Computed values

crystal; symmetry; case; method; remark; result; measured
MgZn3S3Te; #31; -; HSE06; -; V/N 22.7 Å3/atom; -
Bi2S2ICl; Pm; -; rVV10; -; calculated E_gap 1.43 eV; -
Ti5Ni3; P4/mmm; -; HSE06; -; V/N 14.2 Å3/atom; -
ScRhGa; #187; -; LAK; -; heat of formation -0.83 eV atom⁻¹; -
H5NBr2; Imm2; -; vdW-DF3-opt2; -; V/N 15.7 Å3/atom; -
CdSiN2; #122; under biaxial strain of +1.2% in the (001) plane; r²SCAN; -; "strain energy Es 2.242 meV atom⁻¹; mean in-plane stress σ∥ (positive = tensile) 2.513 GPa"; -
moganite (silica); #15; -; r²SCAN; without LO-TO splitting; highest optical phonon frequency at Γ 1201 1/cm; SiO2 (P42/mnm): highest zone-centre phonon 966.2 cm⁻¹ (Raman)
tellurium disulfide; #166; +1.2% uniaxial deformation along [11-20]; HSEsol; -; calculated E_gap 0.63 eV; -
Pd4Ga; #65; -; PET-OMat-S (machine-learned potential); -; "polycrystalline shear modulus in the Voigt-Reuss-Hill approximation 40.05 GPa; Hill Young's modulus EH 109.7 GPa; Poisson's ratio (Hill) 0.369; longitudinal sound speed in the polycrystalline material 4.377 km/s; polycrystalline transverse sound velocity 1.992 km/s; Debye characteristic temperature from elastic data 263.7 K"; -
Al3BN2P2; #115; -; r²SCAN; -; V/N 12.9 Å3/atom; -
MgHg3S2Te2; R3m; +2% biaxial strain in the (0001) plane, other dimensions held; r²SCAN; -; "avg. NN distance rNN 2.671 Å; minimum first-shell distance around S 2.564 Å; distance from sulfur to the furthest atom in its first coordination sphere 2.690 Å"; -
Y2La2ON3; #6; -; HSE06; -; B0 150 GPa; -
Ru2RhPt; #10; -; r²SCAN; -; heat of formation 0.06 eV atom⁻¹; -
Sr2AlO4; I4/mmm; -; PBEsol; doubtful; "ρab (phonon-limited, 300 K) 86.39 μΩ·cm; phonon-limited electrical resistivity ρc at 300 K 93.42 μΩ·cm; e-ph coupling constant 0.402; electronic MFP λe (T = 300 K) 2.593 nm"; -
ordered TiSi0.5Ge1.5; #156; with the lattice vectors of Sn2SiGe3; PET-MAD-S 1.6 (machine-learned potential); -; softest optical mode frequency at q = 0 (negative if unstable) 26.68 1/cm; -
ScTlSnBr6; #149; -0.75% uniaxial deformation along [1-100]; SCAN0; -; calculated direct gap Eg,dir 4.581 eV; -
Ba2CaTe3; #164; -; PBEsol; -; "softest optical mode frequency at q = 0 (negative if unstable) 56.89 1/cm; direction-averaged optical dielectric constant 6.579; isotropically averaged linear thermal expansion coefficient (TEC) at 300 K 14.58 ×10⁻⁶ K⁻¹; CTE perpendicular to c at 300 K 14.93 ×10⁻⁶ K⁻¹; c-axis coefficient of thermal expansion (CTE) at 300 K 13.88 ×10⁻⁶ K⁻¹; mode-averaged Grüneisen parameter at T = 300 K 1.409"; -
V6PdSb; #200; -; rSCAN; -; heat of formation -0.15 eV atom⁻¹; -
InBNP; #156; at a pressure of 10 GPa; r²SCAN; -; softest optical mode frequency at q = 0 (negative if unstable) 129.4 1/cm; -
CSi7; #160; -; MS2; -; average DOS within approximately ±0.2 eV of the Fermi level 0.023 states/eV per atom; -
Ag2TeI6; #148; -; HSE06+D3(BJ); -; B0 21 GPa; -
Sc2Pd2HgAu; #38; -; PET-MAD-S 1.6 (machine-learned potential); -; softest optical mode frequency at q = 0 (negative if unstable) 24.56 1/cm; -
aluminum niobate; #65; -; PBEsol; without LO-TO splitting; highest optical phonon frequency at Γ 819 1/cm; -
Ca6S5Se; #12; at a pressure of 6 GPa; PBEsol; -; static relative permittivity 10.6; -